Computed values

the RPA on a reaction (on r2SCAN's orbitals, with some energies from r2SCAN+U) predicts that CaFe3Ti4O12 (Im-3, cubic) (remark: from its rivals) has a mean voltage with Li down to 1.5 V by the RPA of 2.24 V.
r²SCAN gives the beta-NaFeO2-type LiGaSe2(110) surface a surface energy of 0.46 J/m2.
r²SCAN predicts that K3Mg2Mn4Zn6P9 (C2/m, monoclinic) has a bulk modulus of 48 GPa.
r2SCAN+rVV10 gives Ag2ReCl6 (R-3, rhombohedral) a volume of 22.5 Å³/atom. Experiment gives it a volume of 23.19 Å³/atom (293 K, diffraction).
r²SCAN gives Gd2NF3 (Ibam, orthorhombic) a largest atomic moment of 6.83 μB, a magnetisation of 0.00 T and a lead of parallel spins over the best other order of -3 meV per magnetic atom.
r²SCAN gives orthorhombic Y2TiO5 (Pnma, orthorhombic) a theoretical band gap of 3.86 eV.
r²SCAN predicts that LiFe3Ni3SiP3 (P-6m2, hexagonal) has a magnetic moment of 0.00 μB/atom.
r²SCAN gives the Fe4Rh3Pd(104) surface (P4/mmm, tetragonal) a work function of 4.71 eV.
r2SCAN+U gives Sr2FeWO6 (P21/c) a formation energy of -2.68 eV/atom.
r2SCAN+rVV10 gives Bi4TeS5 (P21/m) a formation energy of -0.40 eV/atom.
r2SCAN+rVV10 predicts that ReBrCl3 (Pbca, orthorhombic) has a volume of 25.6 Å³/atom.
r²SCAN predicts that Ca5CAs2 (P21/m, monoclinic) has a volume of 25.8 Å³/atom.
the RPA on formation and cohesion (on r2SCAN's orbitals) predicts that Al3O3N (R-3m, rhombohedral) has a cohesive energy by the RPA of 5.95 eV per atom and a formation energy by the RPA of -2.84 eV per atom.
r²SCAN predicts that NdCoAsO (P4/nmm) has a density of 7.37 g/cm³, an energy above competing phases of -36 meV/atom and a states at Fermi level of 0.23 per eV per atom.
r2SCAN+rVV10 gives FePS3 (C2/m, monoclinic) a formation energy of -0.42 eV/atom.
r2SCAN+U gives Cu2Co3O4 (R-3m) a volume of 11.1 Å³/atom.